Computed values

crystal; space group; system; method; remark; maximum zone-center phonon frequency (no LO-TO splitting) [cm⁻¹]; expt.
Si5C4Ge; P3m1; -; PET-OMAD-S (machine-learned potential); without LO-TO splitting; 872; -
Pb2HfNbO6; Fm-3m; -; SevenNet-0 (machine-learned potential); without LO-TO splitting; 748; -
GaAl5As6; P3m1; -; DFT (PBE); without LO-TO splitting; 375; -
lithium metaarsenate (LiAsO3); R-3c; -; DFT (LDA); without LO-TO splitting; 838; -
nitratine (nitrate of soda); -; under biaxial strain of -1% in the (0001) plane; PBE+D3; without LO-TO splitting; 1349; NaNO3 (R-3c): highest zone-centre phonon = 1384 cm⁻¹ (powder, film, micro-Raman)
Mg2PbBiBr3; P4/mmm; -; PET-OMat-S (machine-learned potential); without LO-TO splitting; 214; -
orthorhombic tridymite (silicon dioxide); C222_1; uniaxially strained by +1.5% along [010]; DFT (PBEsol); without LO-TO splitting; 1238; unstrained SiO2 (P42/mnm): highest zone-centre phonon = 966.2 cm⁻¹ (Raman)
zirconium oxide (ZrO2); P4_2/nmc; (001)-plane biaxial strain: +3.6%, cell clamped out of plane; optB88-vdW; without LO-TO splitting; 592; unstrained ZrO2 (tetragonal, P42/nmc): highest zone-centre phonon = 648 cm⁻¹ (powder, Raman spectroscopy)
BaSr2Hf3O9; P-3m1; -; DFT (r2SCAN); without LO-TO splitting; 833; -
MoAl2; P4/mmm; under biaxial strain of +1.5% in the (001) plane; DFT (PBE); without LO-TO splitting; 351; -
CuCoAl2; Fm-3m; -; DFT (PBE); without LO-TO splitting; 315; -
FeCoMnNi; Pmmm; -; MACE-MPA-0 (machine-learned potential); without LO-TO splitting; 264; -
CuAu-type NaBi; -; -; SevenNet-l3i5 (machine-learned potential); without LO-TO splitting; 122; -
Cu2InAlO4; P-3m1; in the unit cell of Cu2GaAlO4; DFT (PBE); without LO-TO splitting; 826; -
diamond cubic elemental silicon; Fd-3m; -; DFT (LDA); without LO-TO splitting; 513; highest zone-centre phonon = 520 cm⁻¹ (Raman scattering)
Na2GaAlO4; Pc; -; SevenNet-0 (machine-learned potential); without LO-TO splitting; 783; -